Calculated properties

We ran PBE on BiRuO₃ (space group R3c) and found that its C33 is 130.6 GPa and its C44 is 75.89 GPa. We ran PET-OMat-S (machine-learned potential) on a neutral Ni vacancy (next to 12 Al) in Ti2TaNi2Al11 (space group P4mm) (32-atom cell, from the pure elements) and found that its defect formation enthalpy ΔH_f is 2.14 eV. When AuCuSnBi (space group Pmm2) is calculated with PET-OMat-S (machine-learned potential), the E_f is -0.01 eV per atom. We ran PBEsol on an arsenic-for-silicon substitution (next to 4 Co and 6 Ni) in CoNi₃Si₂ (space group Pmc2₁) (substitution level 1/8) and found that its substitutional energy is 1.22 eV. When NiRhAs2Se6 (space group C2) is calculated with LDA (VWN), the density of electronic states g(E) within roughly 0.4 eV on either side of the Fermi level is 0.474 states/eV per atom. When a (001) slab of face-centered cubic Sn (slab thickness = 9.5 Å) is calculated with r2SCAN, the nearest-neighbor distance averaged over all atoms is 3.234 Å, the z_max − z_min of the slab's atomic positions is 6.898 Å and the minimum atomic pair distance r_min is 3.234 Å. When a (110) slab of zinc blende GaP (slab thickness = 3.9 Å) is calculated with HSE06@PBE, the valence band maximum below the vacuum level is 6.07 eV. Measurements on it find an ionisation energy of 6.01 eV ((110) face). When the (100) surface of RuB2 (space group Pmmn) (5.7 Å film) is calculated with LDA, the workfunction is 5.34 eV. When a (100) slab of YAlGe (space group Cmcm) (slab thickness = 4.1 Å) is calculated with PET-OMAD-S (machine-learned potential), the specific surface energy is 1.27 J m-2. We ran WC on BaSr3 (space group Fm-3m) (remark: doubtful: it includes the strain energy of another functional's geometry) and found that its mixing energy relative to Sr and Ba in the Im-3m structure is 1.866 meV per atom. When Sb substituting for Ti in HfTiSe4 (space group P-3m1) (1 in 4) is calculated with PBE+D3(BJ), the unit-cell parameter a is 3.682 Å, the cell parameter along the c axis is 11.87 Å, the mean dopant–neighbour distance over the 6 closest atoms is 2.714 Å and the relative variation of the volume per atom is 4.068 %. When a 2D slab of rhombohedral MoS₂ (3-layer) is calculated with rev-vdW-DF2 (remark: doubtful), the CBM depth below vacuum is 4.55 eV. As measured, MoS2 (P63/mmc) has an electron affinity of 4 eV. We ran r2SCAN on PdNiSi (space group P31m) and found that its density of electronic states g(E) within roughly 0.4 eV on either side of the Fermi level is 0.215 states/eV per atom. We ran SevenNet-0+D3(BJ) (machine-learned potential) on ordered K₂Sn₀.₇₅Si₀.₂₅O₃ (space group Pm) and found that its highest phonon frequency at q = 0 for the cell used in the calculation is 882.7 1/cm. We ran PBEsol on a neutral zirconium-on-hafnium antisite defect in ordered Hf₀.₅Zr₀.₂₅Ti₀.₂₅O₂ (space group P-42m) (24-site supercell) and found that its mean radial shift ⟨Δr⟩ of the defect's first neighbours (negative if inward) is 0.014 Å and its displacement d_max of the most displaced host atom is 0.015 Å. We ran PBEsol on a (010) slab of alumotantite (AlTaO₄) (slab thickness = 16.9 Å) and found that its nearest-neighbor distance averaged over all atoms is 1.857 Å, its z_max − z_min of the slab's atomic positions is 15.73 Å and its minimum atomic pair distance r_min is 1.773 Å. We ran PBEsol on a thin film exposing the (311) face of Pd (~10 Å thick) and found that its workfunction is 5.05 eV. We ran SevenNet-0 (machine-learned potential) on a (11-20) slab of Li₂FCl (space group P3m1) (slab thickness = 14.2 Å) and found that its specific surface energy is 0.01 J m-2. When the (0001) surface of Ag2In3 (space group P-3m1) (11.7 Å film) is calculated with r2SCAN (remark: doubtful), the density of electronic states g(E) within roughly 0.2 eV on either side of the Fermi level is 0.485 states/eV per atom. We ran r2SCAN+D3(BJ) on SnGeSeS3 (space group Pm) (remark: doubtful) and found that its hole effective mass (harmonic mean over directions) is 0.737 mₑ. When WC-type ZrTe is calculated with PBE, the atomic volume is 24.3 Å³/atom. Measurements on it find a volume of 23.68 Å³/atom (diffraction). When L12 Cu3Au (space group Pm-3m) is calculated with r2SCAN, the density of electronic states g(E) within roughly 0.4 eV on either side of the Fermi level is 0.283 states/eV per atom. We ran PBE on theta-Al₂O₃ and found that its crystallographic density D_x is 3.507 g/cm^3, its nearest-neighbor distance averaged over all atoms is 1.803 Å, its unit-cell parameter a is 11.94 Å, its b lattice parameter is 2.941 Å, its cell parameter along the c axis is 5.671 Å and its lattice parameter β (conventional cell) is 104.0 degrees. In experiments on it, the density is 3600 kg/m³ (θ, approximate value) and a = 11.795, b = 2.91, c = 5.621 Å (powder, diffraction structure refinement, on the paper's own axes). We ran PBE on NiAl₂ (space group P2₁/m) and found that its E_f is -0.31 eV per atom. When a (100) slab of TaVN₂ (space group Imm2) (slab thickness = 5.7 Å) is calculated with PBEsol, the nearest-neighbor distance averaged over all atoms is 2.014 Å, the z_max − z_min of the slab's atomic positions is 4.192 Å and the minimum atomic pair distance r_min is 1.956 Å. We ran WC on Si₂CGe (space group P6₃mc) and found that its density of electronic states g(E) within roughly 0.4 eV on either side of the Fermi level is 0.198 states/eV per atom. We ran LDA on the (10-10) surface of 1T-NiTe2 (space group P-3m1) (13.3 Å film) (remark: doubtful: it includes the strain energy of another functional's geometry) and found that its specific surface energy is 0.80 J m-2. When a (001) slab of IrCoSi₂ (space group P2₁) (slab thickness = 18.5 Å) is calculated with PBE, the nearest-neighbor distance averaged over all atoms is 2.366 Å, the z_max − z_min of the slab's atomic positions is 16.82 Å and the minimum atomic pair distance r_min is 2.298 Å. When ordered Si₀.₅Ge₀.₅ (space group Pmma) is calculated with HSEsol, the calculated band gap is 0.87 eV. In experiments on Si0.5Ge0.5 (alloy, amorphous), the optical gap is 1.43 eV (film, hydrogenated a-Si,Ge:H, about 50 at.% Ge, magnetron sputtered, Tauc plot). When hafnon (HfSiO₄) is calculated with r2SCAN+D3(BJ)-ATM, the atomic volume is 10.7 Å³/atom. As measured, it has a volume of 10.73 Å³/atom (diffraction). When the (010) surface of Ge5Si (space group Imm2) (6.1 Å film, hydrogen-capped) is calculated with PW91 (remark: doubtful: it includes the strain energy of another functional's geometry), the excess energy per unit surface area vs. the bulk and free H₂ molecules is 0.351 J m-2. We ran PET-MAD-S 1.6+D3(BJ) (machine-learned potential) on ordered Zr₀.₅Ti₀.₅Cl₄ (space group P2) and found that its bulk modulus K is 13 GPa.